Compound; Symmetry; Case; Theory; Calculated minimum direct band gap [eV]; measured
Ba2YGaTe5; Cmc21; -3.6% uniaxial strain along [001]; DFT-LDA; 0.205; unstrained Ba2YGaTe5 (Cmc21): band gap = 1.08 eV (powder, diffuse reflectance)